Computed values

In experiments on PtSi (Pnma), the formation enthalpy is -120 kJ/mol (298.15 K). We ran OFR2 on orthorhombic PtSi [Pnma, #62] and found that its formation energy is -0.66 eV per atom.
We ran PET-OMAD-S (machine-learned potential) on SrScSb [P4/nmm, #129] and found that its formation energy is -0.85 eV per atom.
When TaTiSi₄ [C2/m, #12] is calculated with SG4, the formation energy is -0.57 eV per atom.
When VPt [Pm-3m] is calculated with DFT-PBEsol, the formation energy is -0.20 eV per atom.
We ran DFT-PBEsol on NaGaGeO₄ [I4̄, #82] and found that its formation energy is -1.88 eV per atom.
When In₂GaP₂As [Cm, #8] is calculated with DFT-r2SCAN, the formation energy is -0.40 eV per atom.
When AgInSeS [I2₁2₁2₁, #24] is calculated with SOGGA, the formation energy is -0.36 eV per atom.
When Fr₂Se₃ [Cmc2₁, #36] is calculated with DFT-PBEsol, the formation energy is -0.77 eV per atom.